Simulation summary

[TPSSh] InGeCrF6 [P3, no. 143], [11-20] axis strained uniaxially by +1.5%: calculated band gap = 2.94 eV
[OFR2] PbNbMg2 [C2/m, no. 12]: atomic volume = 19.9 Å^3/atom
[EAM (force field)] PtTiZr2 [P4/mmm, no. 123]: second-order elastic constant C44 = 65.21 GPa, Hill-averaged Poisson ratio = 0.399, longitudinal sound velocity v_l (polycrystalline) = 4.281 km s⁻¹, S-wave velocity of the polycrystalline material = 1.754 km s⁻¹, Debye temperature from elastic wave velocities = 218.1 K
[DFT-PBEsol] Zr3La [Pmm2, no. 25]: E_form = 0.14 eV per atom
[DFT-r2SCAN] HgMg3Te4 [P-43m, no. 215] (remark: without LO-TO splitting): highest phonon wavenumber at q = 0 (without LO–TO splitting) = 267 cm^-1
[PET-OMat-S (machine-learned potential)] CuPN2 [I-42d, no. 122], [110] axis strained uniaxially by +1.5%: strain energy E_s = 1.463 meV/atom, uniaxial normal stress (compression negative) = 3.233 GPa
[AM05] AlBiO4 [P3121]: average electronic part of the relative permittivity = 4.135, static refractive index n(0) averaged over directions = 2.033
[PET-OMat-S (machine-learned potential)] AgF2 [P21/c], +1% biaxial strain in the (001) plane, other dimensions held (remark: without LO-TO splitting): highest phonon wavenumber at q = 0 (without LO–TO splitting) = 433 cm^-1
[DFT-PBEsol] chalcopyrite MgSiP2, +0.75% [100]/[001] shear strain (remark: without LO-TO splitting): highest phonon wavenumber at q = 0 (without LO–TO splitting) = 480 cm^-1
[DSH] NbRbO3 [R3m, no. 160], in the KNbO3 lattice: calculated minimum direct band gap = 5.364 eV
[DFT-r2SCAN] MoBa3O6 [C2/m, no. 12], biaxial ε_∥ = +2%, (010) plane (remark: without LO-TO splitting): highest phonon wavenumber at q = 0 (without LO–TO splitting) = 747 cm^-1
[PET-OMAD-S (machine-learned potential)] MoTiN2 [P-6, no. 174]: E_form = -1.17 eV per atom
[SevenNet-l3i5 (machine-learned potential)] GaAgPtPd [I4/mmm, no. 139]: bulk modulus B = 144 GPa
[DFT-HSE06] hexagonal MnCoGe [P63/mmc]: magnetic moment per atom = 1.59 μ_B/atom; vs observed: net moment = 0.927 μB/atom
[PET-OMat-S (machine-learned potential)] Bi2TeS [R3m, no. 160]: E_form = -0.04 eV per atom
[DFT-r2SCAN] Ga4PAs2Sb [I-4, no. 82]: lattice parameter a = 5.730 angstrom, c = 11.45 angstrom, calculated density = 5.139 g/cc, average distance from each atom to its closest neighbor = 2.440 angstrom
[mBEEF] Pd2Nb [C2/m, no. 12]: atomic volume = 15.3 Å^3/atom
[DFT-PBEsol] Tl2SBr5Cl [I4mm]: average electronic part of the relative permittivity = 6.842, static refractive index n(0) averaged over directions = 2.616
[DFT-PBEsol] ZrSc7Sn4 [I-42m]: near-Fermi-level density of states (DOS, window half-width ≈ 0.4 eV) = 0.903 states/eV per atom, polycrystalline shear modulus in the Voigt-Reuss-Hill approximation = 36.93 GPa, Young's modulus E in the Hill approximation = 95.20 GPa, second-order elastic constant C11 = 146.0 GPa, second-order elastic constant C12 = 20.88 GPa, second-order elastic constant C13 = 44.47 GPa
[DFT-HSE06] NbPt4 [I4/m]: near-Fermi-level density of states (DOS, window half-width ≈ 0.2 eV) = 0.706 states/eV per atom, polycrystalline shear modulus in the Voigt-Reuss-Hill approximation = 94.25 GPa, Young's modulus E in the Hill approximation = 253.5 GPa, second-order elastic constant C11 = 385.7 GPa, second-order elastic constant C12 = 202.2 GPa, second-order elastic constant C13 = 225.3 GPa
[DFT-r2SCAN] Cs2RbRhCl6 [Fm-3m], +4.5% shear strain between [110] and [001]: average electronic part of the relative permittivity = 2.917, static refractive index n(0) averaged over directions = 1.708
[GAM] Be4CsP3 [P4/mmm, no. 123]: bulk modulus B = 54 GPa
[PET-OMAD-S (machine-learned potential)] CdAlSbTe [R3m]: bulk modulus B = 44 GPa
[HISS] Cd3S2Te [R3m]: calculated band gap = 1.15 eV
[DFT-r2SCAN] CdHg4S5 [Imm2] (remark: without LO-TO splitting): highest phonon wavenumber at q = 0 (without LO–TO splitting) = 278 cm^-1
[WC] InBa2O3F [P4/nmm, no. 129], biaxial ε_∥ = -1%, (001) plane: atomic volume = 17.0 Å^3/atom
[PBEsol+D3(BJ)] InZnRbBr6 [P312, no. 149]: E_form = -1.29 eV per atom
[HISS+SOC] Ag2CaBaP2 [P-3m1, no. 164]: atomic volume = 23.3 Å^3/atom
[vdW-DF-cx] Pb2CuZnO4 [P4/mmm]: near-Fermi-level density of states (DOS, window half-width ≈ 0.2 eV) = 0.116 states/eV per atom
[HSE06+D3] HfNa2I6 [R-3, no. 148] (remark: without LO-TO splitting): highest phonon wavenumber at q = 0 (without LO–TO splitting) = 165 cm^-1
[MACE-MPA-0 (machine-learned potential)] Be3Cd5Se4Te4 [R3m, no. 160]: frequency of the lowest Γ-point optical mode (negative values denote imaginary frequencies) = 14.03 cm^-1
[DFT-HSE06] LaMgNS [P4/mmm, no. 123]: calculated band gap = 1.20 eV